First-principles data

Within r²SCAN, the (113) surface of Mn6GeSi [P4/mmm] is found to have a WF of 4.4 eV. Within r²SCAN, the tetragonal FeNi$_{4}$Zn$_{3}$(103) surface [P4/mmm] is found to have a WF of 4.6 eV. Within r²SCAN, the orthorhombic WFeB(101) surface [Pnma] is found to have a WF of 4.5 eV. the tetragonal Mn$_{3}$FeCo$_{4}$(110) surface [P4/mmm] was studied in r²SCAN, where its WF equals 4.5 eV. Within GGA-PBEsol, the tetragonal BiCuOTe(100) surface [P4/nmm] is found to have a WF of 3.7 eV. Within r²SCAN, the (110) surface of VFeSb [F-43m] is found to have a WF of 4.5 eV. the orthorhombic Sc$_{3}$Ga$_{4}$(112) surface [Immm] was studied in r²SCAN, where its WF equals 3.9 eV. Within r²SCAN, the trirutile Ta$_{2}$VO$_{6}$(110) surface is found to have a WF of 4.2 eV. Within r²SCAN, the (112) surface of PrPd2Si2 [I4/mmm] is found to have a WF of 4.0 eV. Within r²SCAN, the tetragonal Sc$_{2}$MgGa$_{2}$(201) surface [P4/mbm] is found to have a WF of 4.0 eV. Within r²SCAN, the eta2-CuAl(10$\bar{1}$) surface is found to have a WF of 4.4 eV. the orthorhombic Y$_{2}$Ni$_{3}$Si$_{5}$(021) surface [Ibam] (spin-unpolarized) was studied in r²SCAN, where its WF equals 4.2 eV. the cubic BaBiO$_{3}$(100) surface [Pm$\bar{3}$m] was studied in r²SCAN, where its WF equals 4.8 eV. Within r²SCAN, the monoclinic Ti$_{5}$N$_{2}$(100) surface [C2/c] is found to have a WF of 3.9 eV. Within r²SCAN, the orthorhombic La$_{3}$AlGe(120) surface [Pmc2$_{1}$] is found to have a WF of 3.2 eV. Within r²SCAN, the (102) surface of UNiAs2 [P4/nmm] is found to have a WF of 3.8 eV. The (0001) surface of hcp Zn [P63/mmc] was studied in r²SCAN, where its WF equals 4.1 eV. In the lab, it shows a work function of 4.4 eV (single crystal, (0001) face, photoemission). the orthorhombic CaCu$_{6}$Ge$_{2}$(010) surface [Cmcm] was studied in r²SCAN, where its WF equals 4.1 eV. The (112) surface of Fe8Co2Ga [C2/m] was studied in r²SCAN, where its WF equals 4.8 eV.